First-principles data

chalcopyrite CuBS<sub>2</sub> was studied in DFT (PBEsol), where its electron band mass equals 0.42 m_e.
Within DFT (PBEsol), LiAg<sub>3</sub>Cl<sub>4</sub> (lithium silver chloride) in C2/m, No. 12 is found to have a computed E<sub>g</sub>^dir of 1.255 eV.
Ge<sub>3</sub>Si<sub>3</sub>N<sub>8</sub> in Pm, No. 6 (+1.5% [100] uniaxial strain) was studied in PET-OMAD-S+D3(BJ) (machine-learned potential), where its atomic volume equals 11.3 Å³ per atom.
Within DFT (PBEsol), VZrSiGe in Pmm2, No. 25 (P = 10 GPa) is found to have an atomic volume of 15.0 Å³ per atom.
Within DFT (PBEsol), Zn<sub>2</sub>SeTe in R3m, No. 160 (under biaxial strain of +2.4% in the (0001) plane) is found to have an elastic strain energy of 8.401 meV per atom.
InPO<sub>4</sub> in P3<sub>1</sub>21, No. 152 was studied in DFT (PBEsol), where its density equals 4.135 g/cc, its average nearest-neighbor distance ⟨d<sub>NN</sub>⟩ equals 1.629 Å, its lattice parameter a equals 4.981 Å, its c lattice constant equals 11.77 Å and its average distance from the P site to its 4 nearest neighbors equals 1.548 Å. In the lab, InPO4 (orthorhombic, Cmcm) shows a density of 4.91 g/cm³ (calculated from lattice parameters).
Within PET-OMAD-S (machine-learned potential), GaAlN2 in P3m1 (P3m1 order with 38% unlike pairs) is found to have an atomic volume of 10.9 Å³ per atom.
Within DFT (PBEsol), Sr<sub>2</sub>HfSnO<sub>6</sub> (strontium hafnium tin oxide) in C2/m, No. 12 (P = 12 GPa) is found to have a lowest zone-center optical phonon frequency (negative if imaginary) of 82.62 cm^-1, an average ε<sub>∞</sub> of 4.219 and a n<sub>avg</sub> (long-wavelength limit, mean over directions) of 2.054.
MgCd<sub>2</sub>O<sub>3</sub> (magnesium cadmium oxide) in P-3m1, No. 164 (under biaxial strain of -2% in the (0001) plane) was studied in HSE06@PBE, where its computed energy band gap equals 1.91 eV.
Within MACE-MPA-0 (machine-learned potential), NbSi4CGe4 in R3m is found to have a c<sub>44</sub> of 16.78 GPa.
MnNi2Sb in P42/mmc was studied in DFT (PBEsol) (remark: not the ground state; doubtful: it includes the strain energy of another functional's geometry), where its energy per atom referenced to the Fm-3m atomic arrangement equals 145.7 meV per atom.
Within DFT (PBEsol), RuWO<sub>5</sub> (ruthenium tungsten oxide) in Amm2, No. 38 (+2.25% equibiaxial strain in (010), other strain components zero) is found to have a computed energy band gap of 0.00 eV.
intermetallic ThAu<sub>2</sub>Al<sub>2</sub> in P4/nmm, No. 129 was studied in DFT (PBEsol), where its density of states within about 0.2 eV of the Fermi energy equals 0.405 states/eV per atom, its Hill shear modulus equals 51.11 GPa, its E<sub>VRH</sub> equals 135.2 GPa, its c<sub>11</sub> equals 197.9 GPa, its c<sub>12</sub> equals 71.34 GPa and its c<sub>13</sub> equals 109.3 GPa.
Within GFN1-xTB (tight binding), W<sub>4</sub>S<sub>7</sub>Se in P3m1, No. 156 (under biaxial strain of +0.5% in the (0001) plane) is found to have a hole effective mass (harmonic mean over directions) of 0.734 m_e, an elastic strain energy of 0.623 meV per atom and a ⟨σ<sub>∥</sub>⟩ (tension positive) of 1.153 GPa.
Within PBE+D3, B1 LaP (remark: doubtful) is found to have a density of states within about 0.2 eV of the Fermi energy of 0.095 states/eV per atom.
Within PET-OMAD-S (machine-learned potential), NiAs-type BeTe in P6<sub>3</sub>/mmc, No. 194 is found to have an enthalpy of formation of 0.06 eV atom⁻¹.
Na<sub>4</sub>HgSb<sub>2</sub> (sodium mercury antimonide) in R-3m, No. 166 was studied in PBE0, where its computed energy band gap equals 1.91 eV.
TiHfPbSrO<sub>6</sub> in Pmmm, No. 47 (under biaxial strain of -3% in the (001) plane) was studied in DFT (PBEsol), where its lattice parameter a equals 3.910 Å, its unit cell dimension b equals 5.466 Å, its c lattice constant equals 5.793 Å, its density equals 8.278 g/cc, its average nearest-neighbor distance ⟨d<sub>NN</sub>⟩ equals 2.101 Å and its shortest bond length from Ti to its first coordination sphere equals 1.936 Å.
Within PET-OMat-S (machine-learned potential), Ni2HgSn in P6mm is found to have a B<sub>0</sub> of 104 GPa.
Ge<sub>2</sub>Si<sub>3</sub> in R-3m, No. 166 was studied in hybrid DFT (HSE06), where its computed energy band gap equals 0.89 eV.
D022 TiAl3 in I4/mmm (at 3 GPa) was studied in DFT (PBEsol), where its atomic volume equals 15.2 Å³ per atom.
TaSbO5 in I4mm was studied in HSE06@PBE, where its computed energy band gap equals 3.90 eV.
Within DFT (PBE), Ir<sub>3</sub>MnN (iridium manganese nitride) in Pm-3m, No. 221 (at the lattice parameters of Ir<sub>3</sub>CdN) is found to have an average nearest-neighbor distance ⟨d<sub>NN</sub>⟩ of 2.243 Å and an average distance from the Mn site to its 12 nearest neighbors of 2.929 Å.
TiO<sub>2</sub> (titanium oxide) in P3<sub>1</sub>21, No. 152 (+0.75% [0001] uniaxial strain) was studied in GFN1-xTB (tight binding), where its computed energy band gap equals 3.12 eV. Experiment gives unstrained TiO2 (phase not stated) a band gap of 3.1 eV (298 K).
Within hybrid DFT (HSE06), CdZnSe<sub>2</sub> (cadmium zinc selenide) in P-4m2, No. 115 is found to have a computed E<sub>g</sub>^dir of 1.705 eV. In experiments on CdZnSe2 (alloy, F-43m), the band gap is 2.1 eV (experimental value quoted from Adachi's 2009 compilation).
Within Stillinger-Weber (force field), wurtzite CdSe in P63mc is found to have a lowest zone-center optical phonon frequency (negative if imaginary) of 73.83 cm^-1.
intermetallic Eu<sub>2</sub>NiGa<sub>12</sub> in P4/nbm, No. 125 was studied in PBE+U, where its largest atomic spin magnetic moment equals 6.720 μB.
Within DFT (PBEsol), LaLuAl2O6 in I-42m is found to have an atomic volume of 10.3 Å³ per atom.
Within DFT (r2SCAN), Mg<sub>4</sub>FeAlO<sub>7</sub> (magnesium iron aluminum oxide) in P6<sub>3</sub>/mmc, No. 194 is found to have a largest atomic spin magnetic moment of 4.180 μB.
intermetallic LaMn<sub>2</sub>NiIn<sub>6</sub> in Pmmn, No. 59 was studied in DFT (PBE), where its atomic volume equals 21.6 Å³ per atom.
SrRuO3 in Imma was studied in DFT-LDA, where its net magnetization equals 0.32 μB/atom. Experimentally, SrRuO3 (orthorhombic perovskite, Pnma) has a saturation moment per atom of 0.32 μB (single crystal, magnetization).
CrAsCl in P3m1, No. 156 was studied in rev-vdW-DF2 (remark: not the ground state), where its enthalpy of formation equals -0.29 eV atom⁻¹.